First-principles data

Calculations on Pb2SnZnSe4 (Pm) (on the lattice of Pb2SnZnS4) with hybrid DFT (HSE06) yield a theoretical energy band gap of 1.17 eV. With hybrid DFT (HSE06), we obtain for SnNaScS$_4$ (Imma) (at the lattice parameters of ScAgSnS$_4$) a theoretical energy band gap of 1.57 eV. Calculations on Nb$_2$Ta$_2$Ti$_2$C$_3$ (C2/m) with r2SCAN-L yield a theoretical energy band gap of 0.00 eV. With hybrid DFT (HSE06), we obtain for Co$_8$Fe (I4/mmm) (uniaxial [110] strain of -1%) a theoretical energy band gap of 0.00 eV. With DD-r2SCANH, we obtain for CAl$_4$Cl$_6$O (R3m) a theoretical energy band gap of 4.72 eV. Calculations on RhCu7 (Fm-3m) with DFT (r2SCAN) yield a theoretical energy band gap of 0.00 eV. Calculations on AlAuHf$_2$ (I4/mmm) with HSE12 yield a theoretical energy band gap of 0.00 eV. With v2-sregTM, we obtain for Sc$_3$As$_2$Se (C2/m) (C2/m ordering) a theoretical energy band gap of 0.00 eV. With WC, we obtain for NbScO$_4$ (Cmmm) (uniaxial [100] strain of +1.6%) a theoretical energy band gap of 2.08 eV. As measured, unstrained NbScO4 (monoclinic wolframite-type, P2/c) has a band gap of 4.8 eV (powder, UV-vis diffuse reflectance). Calculations on CdAl4P4Te (R3m) with hybrid DFT (HSE06) yield a theoretical energy band gap of 0.85 eV. Calculations on C26H16O2 (P2/c) with RS-DDH yield a theoretical energy band gap of 4.26 eV. With PBEsol+D3(BJ), we obtain for GaLi$_3$N$_2$ (Ia-3) ((110) biaxial strain, ε = -3%) a theoretical energy band gap of 2.47 eV. In the lab, unstrained GaLi3N2 (Li3AlN2 type, Ia-3) shows an optical gap of 4.15 eV (298 K, optical absorbance and photoacoustic). Calculations on MoRbTeO$_6$ (P-31m) with hybrid DFT (HSE06) yield a theoretical energy band gap of 0.00 eV. Calculations on Sr3AsClBr2 (P4/mmm) with DFT (LDA) yield a theoretical energy band gap of 1.39 eV. Calculations on Al$_4$PtCo$_3$ (Im-3m) with PBEsol+DMFT yield a theoretical energy band gap of 0.00 eV. With DFT (r2SCAN), we obtain for CsPbInCl6 (P312) (+1.5% biaxial strain in the (0001) plane, other dimensions held) a theoretical energy band gap of 3.96 eV. With DFT (PBEsol), we obtain for GaPd$_4$Pt$_4$ (I4/mmm) a theoretical energy band gap of 0.00 eV. With DFT (r2SCAN), we obtain for rock-salt LaS (Fm-3m) a theoretical energy band gap of 0.00 eV. Experimentally, it has a band gap of 0 eV (a metal, no gap). Calculations on InWO$_4$ (Cmmm) (uniaxial [010] strain of +2%) with hybrid DFT (HSE06) yield a theoretical energy band gap of 0.00 eV. With PBEsol+U, we obtain for YLa$_6$Se$_8$ (Fm-3m) a theoretical energy band gap of 0.00 eV. With r2SCAN+rVV10, we obtain for cassiterite (SnO$_2$) a theoretical energy band gap of 1.81 eV. In the lab, it shows a band gap of 3.5 eV (n-type electrode). Calculations on ZnMn$_3$Ca$_4$ (Pmm2) with DFT (LDA) yield a theoretical energy band gap of 0.00 eV. Calculations on BaSn2Te3 (P-3m1) (P-3m1 order with 17% unlike pairs) with hybrid DFT (HSE06) yield a theoretical energy band gap of 0.79 eV. With optB88-vdW, we obtain for GaMgSiN$_3$ (Cc) ((001) biaxial strain, ε = -1%) a theoretical energy band gap of 3.87 eV.